Calculated properties

Calculations on Be2 Cd1 Hg1 Te4 (space group I4̄2m) with DFT (LDA) (remark: doubtful: it includes the strain energy of another functional's geometry) yield a formation energy of -0.25 eV/atom.
With MS-PBEl, we obtain for Ge1 Se3 Sn3 Te1 (space group Amm2) (remark: doubtful: it includes the strain energy of another functional's geometry) a formation energy of -0.26 eV/atom.
With MACE-MPA-0 (machine-learned potential), we obtain for Co2 Pd3 (space group C2/m) a formation energy of 0.05 eV/atom.
Calculations on BaMg6Ag4 (space group P-6m2) with DFT (PBEsol) yield a formation energy of -0.19 eV/atom.
With BEEF-vdW, we obtain for Fe1 Ru5 Sn6 (space group C2/m) a formation energy of -0.01 eV/atom.
With hybrid DFT (HSE06), we obtain for hexagonal GdPdAl a formation energy of -0.93 eV/atom.
Calculations on Rh1 Ti3 (space group Cmcm) with hybrid DFT (HSE06) yield a formation energy of -0.53 eV/atom.
With WC, we obtain for Cu4 Ni2 Sb7 Sn1 (space group Pm) (remark: doubtful: it includes the strain energy of another functional's geometry) a formation energy of -0.02 eV/atom.
Measurements on PdIn (Pm-3m) find a formation enthalpy of -122.8 kJ/mol, or -0.6364 eV/atom (powder, 320 K, liquid-tin solution calorimetry). Calculations on PdIn (space group P6/mmm) with hybrid DFT (HSE06) yield a formation energy of -0.67 eV/atom.
Calculations on F6 Na2 Re1 (space group P3̄m1) with OFR2 (remark: doubtful: it includes the strain energy of another functional's geometry) yield a formation energy of -2.32 eV/atom.
With TM, we obtain for Mg4 S1 Sn2 Te5 (space group P3m1) (remark: doubtful: it includes the strain energy of another functional's geometry) a formation energy of -0.70 eV/atom.
With DFT (PBEsol), we obtain for Ca1 N2 Zr1 (space group Imma) a formation energy of -1.54 eV/atom.